DFT results

## CO2 [C2/c]
PBEsol results
mean distance from the C site to its 4 nearest neighbours: 1.388 Å

## AgBiI4 [Imma]
r2SCAN results
remark: doubtful
hole mass (harmonic mean over directions): 1.208 m_e

## MnFeNi [Imm2], (001)-plane biaxial strain: +2.4%
MEAM (force field) results
energy relative to the unstrained cell: 10.37 meV/atom
mean in-plane stress, positive in tension: 5.798 GPa

## Mg6SeTe5 [Cmmm]
LDA results
calculated smallest direct gap: 0.384 eV

## TaNb2N3 [C2/m], under an applied pressure of 5 GPa
r2SCAN results
density of states within about 0.4 eV of the Fermi level: 0.362 states/eV per atom

## Cd2SeTe [P3m1]
PBE results
formation energy: -0.52 eV per atom

## ordered Ga0.75Al0.25 [I4/mmm], under an applied pressure of 16 GPa
r2SCAN+rVV10 results
density of states within about 0.2 eV of the Fermi level: 0.365 states/eV per atom

## SrNi2Ag3 [P6/mmm], +1% biaxial strain in the (0001) plane, other dimensions held
LDA results
calculated band gap: 0.00 eV

## FeRhPdAl [Pmmm]
MACE-MPA-0 (machine-learned potential) results
remark: not the ground state
formation energy: -0.51 eV per atom

## Ta2Se5 [Pbam]
PBEsol results
formation energy: -0.35 eV per atom

## wurtzite GaSb
PET-OMat-S (machine-learned potential) results
volume: 30.0 Å³ per atom

## MgWO4 [Cmcm]
PBEsol results
remark: doubtful
mean electron effective mass: 4.50 electron masses

## Ga2Al2N3Sb [Pm]
PBEsol results
volume: 14.4 Å³ per atom

## MgBa2TeO6 [Fm-3m], at the lattice parameters of MgPb2TeO6
PBE results
remark: doubtful
hole mass (harmonic mean over directions): 1.199 m_e

## W2MoSi6 [C222], (001)-plane biaxial strain: +1%
r2SCAN+rVV10 results
calculated band gap: 0.00 eV

## Sr3Zr3In2N2 [P-4m2]
r2SCAN results
density of states within about 0.2 eV of the Fermi level: 0.529 states/eV per atom

## ordered SrHf0.5Zr0.5O3 [P4/mmm], under an applied pressure of 5 GPa
WC results
mean electron effective mass: 0.46 electron masses

## rutile NiF2
PBEsol results
volume: 10.9 Å³ per atom
experimental value: volume 11.11 Å³/atom (diffraction)

## Ga3BSb4 [R3m]
WC results
volume: 26.3 Å³ per atom

## PbFCl-type BaHBr
PBE results
remark: without LO-TO splitting
highest zone-center phonon frequency: 825 cm⁻¹

## 2H-WTe2
rev-vdW-DF2 results
volume: 25.5 Å³ per atom

## ordered HgTe0.25Se0.25S0.5 [Cm]
SevenNet-l3i5 (machine-learned potential) results
lowest optical phonon at the zone centre (negative if imaginary): 13.64 cm⁻¹

## WGeSi [Ibam]
PBE results
density of states within about 0.4 eV of the Fermi level: 0.193 states/eV per atom

## Sr6SiGeO2 [Imm2]
HSE06@PBE results
calculated smallest direct gap: 0.725 eV